calcite-type VBO₃ (space group R3̄c, #167) | r2SCAN+D4 | cell volume per atom 8.9 Å3/atom; vs lab value: volume = 8.64 Å³/atom (diffraction)
CsSbS2 (space group P21/c) | PBE0 | cell volume per atom 34.5 Å3/atom; vs lab value: volume = 32.64 Å³/atom (diffraction)
paraelectric CsH₂PO₄ | SCAN | ΔH_f -1.99 eV per atom; vs lab value: formation enthalpy = -374 kcal/mol (298 K)
L21 Ni₂NbSn | PBE | ΔH_f -0.20 eV per atom